DFT results

Calculations on rock-salt CrN (Fm-3m) with GGA-PBEsol (remark: not the ground state) yield a cell volume per atom of 8.3 Å3/atom. When it is measured, the volume is 8.92 Å³/atom (diffraction).